DFT (r2SCAN) gives SrZn2N2 (P-3m1) an atomic volume of 13.4 Å³ per atom.

DFT (r2SCAN) gives oxygen in an interstitial position in zinc-blende BeTe an E_bind (single O interstitial) of 1.19 eV, an effective volume of one added oxygen atom of 15.7 Å³ and a ΔM_tot of the cell on adding one O atom of 0.00 Bohr magnetons.

hybrid DFT (HSE06) predicts that monoclinic NaCaMgAlSi4O12 (C2) has a calculated band gap of 7.20 eV.

r2SCAN+rVV10 gives the monoclinic Sc4ZrO (010) surface (C2/c) a surface energy σ of 1.63 J/m^2.

r2SCAN+rVV10 predicts that monoclinic Y4GeTe4 (C2/m) has a formation energy of -1.58 eV atom⁻¹.

r2SCAN+rVV10 predicts that the orthorhombic Cs2TeO4 (210) surface (Pnma) has a surface energy σ of 0.35 J/m^2.

an optimally tuned hybrid with spin-orbit coupling predicts that BaIn2Te2S2 (Cccm) has a calculated band gap of 2.93 eV.

r2SCAN+U predicts that a neutral oxygen vacancy defect in triclinic SrZnCo(PO4)2 (P-1) (O-rich) has a defect formation enthalpy ΔHf of 4.67 eV.

DFT (r2SCAN) gives the (10-11) surface of Ca7Mg4NiO12 (P3m1) a surface energy σ of 0.75 J/m^2.

RPBE gives orthorhombic Pd2As (Cmc2_1) an E_ads(H) from RPBE of -0.32 eV, an E_ads(O) from RPBE of 1.46 eV and a hydrogen adsorption energy minus oxygen adsorption energy calculated with the RPBE functional of -1.77 eV.

RPA on RPBE's orbitals, for r2SCAN+rVV10's lowest face predicts that rock-salt LaBi has a surface formation energy calculated within the random-phase approximation (RPA) of 0.64 J/m^2.

DFT (r2SCAN) predicts that monoclinic NiPt3Si4 (P2_1/m) has a shear modulus μ of 84 GPa and an elastic modulus of 220 GPa.

hybrid DFT (HSE06) gives monoclinic Sn3GeO5 (P2_1) a formation energy of -1.34 eV atom⁻¹.

DFT (r2SCAN) gives monoclinic AsS2 (C2) an energy barrier for interlayer sliding of 2.44 meV/Å^2 and a sliding energy barrier (higher value if there are two interlayer gaps) of 2.44 meV/Å^2.

DFT (r2SCAN) gives orthorhombic Ce2ZrN3 (Immm) an elongation of the Wulff shape of 1.01, a particle flatness (Wulff model) of 1.01, a ⟨γ⟩_Wulff of 1.09 J/m^2, a nanoparticle formation energy (size 5 nm) of -1.612 eV atom⁻¹ and a sphericity of the Wulff shape of 0.83.

In the lab, BeO (P63mc) shows a shear modulus of 161.8 GPa (polycrystal, 298 K) and a Young's modulus of 386 GPa (powder, 273 K, resonant vibration data from the literature). r2SCAN+rVV10 predicts that wurtzite BeO has a shear modulus μ of 167 GPa and an elastic modulus of 403 GPa.